Simulation summary

compound, space group, case, functional, remark, electron affinity [eV], measured
YNbO4, "P2_1, No. 4", "(100) face, 5.1 Å film", PBE, -, 4.13, -
Sn2S3Se, "C2/m, No. 12", "2D sheet, 2 layers", HSE06@PBE, -, 4.99, -
Pb4SnS2Te3, R-3m, "(11-20) surface, 4.4 Å film", PBEsol, -, 3.53, -
SrCa4S5, "R-3m, No. 166", "(11-20) face, 6.1 Å film", optB88-vdW, -, 2.41, -
InGaSe2, "P6_3mc, No. 186", "2D sheet, 1 layer", HSE06@PBE, doubtful, 4.18, -
PbSnO2, -, 2D sheet, HSE06@PBE, -, 1.98, -
Pb2SSe, "P4/mmm, No. 123", "(110) face, 6.0 Å film", HSE03, -, 2.69, -
GaAl4As3Sb2, R3m, "(11-20) surface, 6.3 Å film", LDA, -, 4.99, -
VBr3, -, 2D sheet, HSE06, "doubtful: the cells may be in different spin or electronic states, so their differences needn't come from the stated change", 5.05, -
GaAl4P5, "I-4, No. 82", "(100) face, 4.4 Å film", PBEsol, -, 4.88, -
KF, "Fm-3m, No. 225", "(110) face, 15.0 Å film", LDA, -, 1.04, -
Bi2Sb2SeTe5, "C2/m, No. 12", "2D sheet, 1 layer", HSE06@PBE, -, 4.27, -
BiSbTe3, "R3m, No. 160", "2D sheet, 2 layers", PBE+D3, -, 4.37, -
bcc Hg, -, "(001) face, 7.6 Å film", PBE, -, 3.95, -
Mg4SiGe, "R-3m, No. 166", "(11-20) face, 9.0 Å film", PBEsol, -, 3.45, -
MgZn3O4, P3m1, "(11-20) surface, 6.5 Å film", PBEsol, -, 4.15, -
MgCdZn2S4, "P3m1, No. 156", "(11-20) face, 7.8 Å film", PBEsol, -, 3.76, -
Sb2SSeTe, "R3m, No. 160", "2D sheet, 2 layers", r²SCAN+D4, doubtful, 5.47, -
GeSi2, "P3m1, No. 156", "(11-20) face, 5.9 Å film, hydrogen-capped", LDA, -, 3.13, -
Cd4SeTe3, "Cm, No. 8", "(010) face, 6.9 Å film", HSE06@PBE, -, 3.67, -
Pb3CdS4, "R-3m, No. 166", "(11-20) face, 10.2 Å film", HSE06, -, 3.87, -
ZnSnO3, "C2/m, No. 12", "(100) face, 6.3 Å film", RPBE, -, 5.34, -
Sn2GeSTe2, "P3m1, No. 156", "(11-20) face, 6.3 Å film", PBE, -, 4.06, -
BaSrNF, R3m, "(11-20) surface, 5.8 Å film", PBE+D4, -, 1.86, -
SrCd2As2, "P-3m1, No. 164", "(10-11) face, 10.2 Å film", HSE06@PBE, -, 2.94, -
CdZnTe2, "P3m1, No. 156", "(11-20) face, 4.4 Å film", LDA, -, 3.08, -
2H-WTe2, "P6_3/mmc, No. 194", "2D sheet, 1 layer", rev-vdW-DF2, -, 3.79, -
W4SSe7, Cm, "sheet, 2 layers", HSE06@PBE, doubtful, 3.18, -
zinc-blende ZnSe, "F-43m, No. 216", "(110) face, 4.0 Å film", PBE, -, 3.04, "electron affinity 4.12 eV ((110) face, photoemission ionisation energy minus band gap)"
ZrTiO4, "C2/m, No. 12", "(110) face, 7.4 Å film", r²SCAN, -, 3.67, -
WMoTe4, "Cm, No. 8", "2D sheet, 1 layer", LDA, -, 4.05, -
cubic GaP, -, "(110) face, 5.8 Å film", PBEsol, -, 5.09, "electron affinity 3.45 eV (single crystal, (110) face, cleaved surface, approximate preliminary value, photoemission)"